DFT results

| Compound | Symmetry | Case | Method | Remark | Result | lab value |
|---|---|---|---|---|---|---|
| Cd2AsCl | R3m | - | LDA | doubtful: the cell is unstable against strain in DFT | elastic modulus C44 5.13 GPa; Hill-averaged Poisson ratio 0.386 | - |
| cubic LiCuS | F4̄3m, No. 216 | - | PBEsol+D3(BJ) | - | elastic modulus C44 52.79 GPa | - |
| trigonal ordered In₀.₅Ga₀.₅Sb | P3m1, No. 156 | - | MACE-MPA-0 (machine-learned potential) | - | elastic modulus C44 19.80 GPa; Hill-averaged Poisson ratio 0.289; empirically estimated Vickers hardness 3.292 GPa; polycrystalline P-wave velocity 3.689 km/s; isotropic aggregate V_S 2.009 km/s; Debye temperature Θ_D from the average sound velocity 208.2 K | - |
| rhombohedral Al₄NP₃ | R3m, No. 160 | - | GFN1-xTB (tight binding) | - | elastic modulus C44 30.37 GPa | - |
| tetragonal Ba₃Zr₂HfO₉ | P4/mmm, No. 123 | - | SevenNet-0 (machine-learned potential) | - | elastic modulus C44 83.71 GPa; Hill-averaged Poisson ratio 0.256; polycrystalline P-wave velocity 6.435 km/s; isotropic aggregate V_S 3.687 km/s; Debye temperature Θ_D from the average sound velocity 492.2 K | - |
| CoAgCu2 | P6/mmm | - | MACE-MPA-0 (machine-learned potential) | - | elastic modulus C44 26.19 GPa; Hill-averaged Poisson ratio 0.327; polycrystalline P-wave velocity 4.272 km/s; isotropic aggregate V_S 2.164 km/s; Debye temperature Θ_D from the average sound velocity 283.0 K | - |
| hexagonal CoPt₂Cu | P6̄m2, No. 187 | - | EAM (force field) | - | elastic modulus C44 41.72 GPa; Hill-averaged Poisson ratio 0.393; polycrystalline P-wave velocity 4.004 km/s; isotropic aggregate V_S 1.680 km/s; Debye temperature Θ_D from the average sound velocity 242.6 K | - |
| tetragonal BaRuBi₂ | I4/mmm, No. 139 | - | SevenNet-l3i5 (machine-learned potential) | - | elastic modulus C44 12.44 GPa; Hill-averaged Poisson ratio 0.346; polycrystalline P-wave velocity 2.786 km/s; isotropic aggregate V_S 1.351 km/s; Debye temperature Θ_D from the average sound velocity 141.7 K | - |
| rhombohedral ordered In₀.₅Al₀.₅Sb | R3m, No. 160 | lattice fixed to that of InGaSb₂ | PET-OMat-S (machine-learned potential) | - | elastic modulus C44 19.16 GPa; Hill-averaged Poisson ratio 0.285; polycrystalline P-wave velocity 3.863 km/s; isotropic aggregate V_S 2.120 km/s; Debye temperature Θ_D from the average sound velocity 218.6 K | - |
| tetragonal ScAlSb₂ | P4/mmm, No. 123 | - | SevenNet-l3i5 (machine-learned potential) | - | elastic modulus C44 5.60 GPa; Hill-averaged Poisson ratio 0.361; polycrystalline P-wave velocity 3.811 km/s; isotropic aggregate V_S 1.778 km/s; Debye temperature Θ_D from the average sound velocity 203.2 K | - |
| GaAlAsSb | P3m1 | - | PET-MAD-S 1.6 (machine-learned potential) | - | elastic modulus C44 27.54 GPa; Hill-averaged Poisson ratio 0.258; empirically estimated Vickers hardness 4.902 GPa; polycrystalline P-wave velocity 4.624 km/s; isotropic aggregate V_S 2.640 km/s; Debye temperature Θ_D from the average sound velocity 294.3 K | - |
| Ba2TiTaO6 | P4/mmm | - | SevenNet-0 (machine-learned potential) | - | elastic modulus C44 85.28 GPa | - |
| trigonal WSSe | P3̄m1, No. 164 | - | PET-OMAD-S+D3(BJ) (machine-learned potential) | - | elastic modulus C44 22.43 GPa; Hill-averaged Poisson ratio 0.253 | - |
| cubic VZn₃ | Pm3̄m, No. 221 | - | WC | - | elastic modulus C44 107.2 GPa; Hill-averaged Poisson ratio 0.262; polycrystalline P-wave velocity 5.693 km/s; isotropic aggregate V_S 3.233 km/s; Debye temperature Θ_D from the average sound velocity 451.4 K | - |
| tetragonal ordered Sn₀.₀₆₂₅Ge₀.₀₆₂₅Si₀.₈₇₅ | P4̄m2, No. 115 | - | GFN1-xTB (tight binding) | - | elastic modulus C44 51.21 GPa | - |
| Nb (columbium) | - | - | LDA | - | elastic modulus C44 16.65 GPa | C44 = 28.7 GPa (bcc, 298 K) |
| tetragonal MgCd₂ZnTe₄ | I4̄, No. 82 | - | PET-OMAD-S+D3(BJ) (machine-learned potential) | - | elastic modulus C44 19.89 GPa; Hill-averaged Poisson ratio 0.355; polycrystalline P-wave velocity 3.424 km/s; isotropic aggregate V_S 1.621 km/s; Debye temperature Θ_D from the average sound velocity 172.6 K | - |
| hexagonal BaSi₂ (barium silicide) | P6/mmm, No. 191 | - | PET-OMAD-S (machine-learned potential) | - | elastic modulus C44 42.80 GPa; Hill-averaged Poisson ratio 0.351; polycrystalline P-wave velocity 4.042 km/s; isotropic aggregate V_S 1.936 km/s; Debye temperature Θ_D from the average sound velocity 223.4 K | BaSi2 (Pnma): longitudinal speed of sound = 4.1 km/s (measured sound velocity), Debye temperature = 260 K |
| tetragonal ordered InP₀.₅Sb₀.₅ | P4̄m2, No. 115 | - | MACE-MPA-0 (machine-learned potential) | - | elastic modulus C44 26.67 GPa; Hill-averaged Poisson ratio 0.329; empirically estimated Vickers hardness 2.876 GPa; polycrystalline P-wave velocity 3.828 km/s; isotropic aggregate V_S 1.935 km/s; Debye temperature Θ_D from the average sound velocity 205.1 K | - |
| trigonal BaCaSb₄O₁₂ | P3̄1m, No. 162 | - | MACE-MPA-0+D3(BJ) (machine-learned potential) | - | elastic modulus C44 42.28 GPa | - |
| rhombohedral CdZrO₃ (cadmium zirconate) | R3c, No. 161 | - | SevenNet-0+D3(BJ) (machine-learned potential) | - | elastic modulus C44 64.23 GPa; Hill-averaged Poisson ratio 0.333; polycrystalline P-wave velocity 6.210 km/s; isotropic aggregate V_S 3.104 km/s; Debye temperature Θ_D from the average sound velocity 437.7 K | - |
| tetragonal MoCoCuAl₆ | I4mm, No. 107 | - | PET-OMat-S (machine-learned potential) | - | elastic modulus C44 46.31 GPa | - |
| rhombohedral ZrTi₂MoN₄ | R3m, No. 160 | - | PET-MAD-S 1.6 (machine-learned potential) | - | elastic modulus C44 177.3 GPa | - |
| trigonal In₂GaAs₃ | P3m1, No. 156 | - | GGA-PBE | - | elastic modulus C44 25.19 GPa; Hill-averaged Poisson ratio 0.268; empirically estimated Vickers hardness 4.243 GPa; polycrystalline P-wave velocity 4.114 km/s; isotropic aggregate V_S 2.316 km/s; Debye temperature Θ_D from the average sound velocity 253.6 K | - |
| rhombohedral ordered Ge₀.₉Sn₀.₁ | R3m, No. 160 | - | PET-OMAD-S (machine-learned potential) | - | elastic modulus C44 29.46 GPa; Hill-averaged Poisson ratio 0.259; empirically estimated Vickers hardness 5.102 GPa; polycrystalline P-wave velocity 4.406 km/s; isotropic aggregate V_S 2.512 km/s; Debye temperature Θ_D from the average sound velocity 288.4 K | - |
| Sn2CdSeTe2 | P3m1 | - | GGA-PBEsol | - | elastic modulus C44 25.99 GPa; Hill-averaged Poisson ratio 0.324; polycrystalline P-wave velocity 3.462 km/s; isotropic aggregate V_S 1.765 km/s; Debye temperature Θ_D from the average sound velocity 193.6 K | - |
| tetragonal RuCo₂Ni | P4/mmm, No. 123 | - | MACE-MPA-0 (machine-learned potential) | - | elastic modulus C44 134.7 GPa; Hill-averaged Poisson ratio 0.278; polycrystalline P-wave velocity 6.222 km/s; isotropic aggregate V_S 3.450 km/s; Debye temperature Θ_D from the average sound velocity 503.0 K | - |
| tetragonal ZrWN | P4/nmm, No. 129 | - | PET-OMAD-S (machine-learned potential) | - | elastic modulus C44 37.16 GPa; Hill-averaged Poisson ratio 0.362; polycrystalline P-wave velocity 4.599 km/s; isotropic aggregate V_S 2.137 km/s; Debye temperature Θ_D from the average sound velocity 297.5 K | - |
| YSc2InN4 | I-4m2 | - | PET-OMAD-S (machine-learned potential) | - | elastic modulus C44 124.5 GPa | - |
| hexagonal RhCo₄Ag | P6̄, No. 174 | - | MACE-MPA-0 (machine-learned potential) | - | elastic modulus C44 51.48 GPa | - |
| tetragonal TbCoAgB₂ | I4̄m2, No. 119 | - | PET-OMat-S (machine-learned potential) | - | elastic modulus C44 82.87 GPa; Hill-averaged Poisson ratio 0.286; polycrystalline P-wave velocity 5.272 km/s; isotropic aggregate V_S 2.885 km/s; Debye temperature Θ_D from the average sound velocity 408.6 K | - |
| rhombohedral NbMoCSi | R3m, No. 160 | - | PET-MAD-S 1.6 (machine-learned potential) | - | elastic modulus C44 105.9 GPa; Hill-averaged Poisson ratio 0.328; polycrystalline P-wave velocity 6.887 km/s; isotropic aggregate V_S 3.486 km/s; Debye temperature Θ_D from the average sound velocity 488.7 K | - |